Simulation summary

| Formula | Symmetry | Case | Method | Remark | Result | measured |
|---|---|---|---|---|---|---|
| FePt | P4/mmm, No. 123 | - | GGA-PBEsol | - | near-Fermi-level density of states (DOS, window half-width ≈ 0.2 eV) 1.059 states/eV per atom; DOS spin polarization near EF -2.22 %; maximum local spin moment 2.659 μ_B | FePt (CuAuI type, P4/mmm): ordered moment = 2.8 μB (for Fe, 300 K, atomically ordered) |
| ZrNCl | - | sheet, +2.4% biaxial strain in its plane | GGA-PBEsol | - | E_strain 14.24 meV/atom; avg. in-plane σ2D (tension > 0) 3.918 N/m | - |
| Sb4S3Se3 | Pmc21 | +3.6% uniaxial strain along [001], other dimensions held | HSE06@PBE | doubtful: the step to a band edge, which was taken from another method's bands, may not hold here | calculated Eg (direct) 1.431 eV | Sb4S3Se3 (alloy, Pnma): band gap = 1.33 eV (nanostructure, optical absorption) |
| GeTiO4 | Cmmm | on the lattice of GeSiO4 | mBJ | - | calculated Eg (direct) 2.842 eV | - |
| W5Ge3Si7 | Fmm2, No. 42 | - | AM05 | - | near-Fermi-level density of states (DOS, window half-width ≈ 0.4 eV) 0.174 states/eV per atom | - |
| Co4SiGe3 | R3, No. 146 | biaxially strained by -1% in the (0001) plane | MACE-MPA-0 (machine-learned potential) | - | V/N 12 Å³ per atom | - |
| ScB7P8 | P-6m2, No. 187 | - | GFN1-xTB (tight binding) | doubtful: the gap is so narrow that the bands may be inverted | directional harmonic mean hole mass ⟨1/mh*⟩⁻¹ 1.683 m₀ | - |
| MgGeN2 | R3m, No. 160 | - | MACE-MPA-0 (machine-learned potential) | - | C44 46.62 GPa | - |